formula, space group, system, functional, mean atomic volume [Å^3/atom], lab value
orthorhombic Ti₅Co₆Al, Immm, -, r²SCAN, 13.0, -
triclinic Ca₁₆Cr₁₅WO₄₈, P-1, -, r2SCAN+U, 10.6, -
orthorhombic NbW, Cmmm, -, r²SCAN, 16.8, -
RbBS2, R-3c, -, r2SCAN+rVV10, 26.5, volume 26.48 Å³/atom (diffraction)
CuTl2As, R3m, -, r²SCAN, 26.3, -
CrAs, Pnma, no spin, r²SCAN, 13.9, CrAs (Pnma): volume 15.57 Å³/atom (diffraction)
orthorhombic Li₄La₃Au₄, Immm, -, r²SCAN, 22.4, -
monoclinic Ag₂InTe₃, C2/m, -, r2SCAN+rVV10, 32.4, -
monoclinic Cu₂B₂Se₃S, C2, -, r²SCAN, 16.1, -
cubic Ga₈As₇P, F-43m, -, r²SCAN, 22.4, -
orthorhombic rubidium tin bromide, Pnma, -, rev-vdW-DF2, 34.3, -
half-Heusler CaAuBi, -, -, r2SCANh, 27.3, volume 26.80 Å³/atom (diffraction)
cubic ScAuIn, F-43m, -, r²SCAN, 22.9, -
LuHfRu2, Fm-3m, -, r²SCAN, 17.4, -
α-AgGaO2, R-3m, -, r2SCAN+U, 12.0, "AgGaO2 (Pna21): volume 13.59 Å³/atom (293 K, diffraction)"
trigonal Hf₂₀Ag₃BeSn₁₂, P-31m, -, r²SCAN, 20.7, -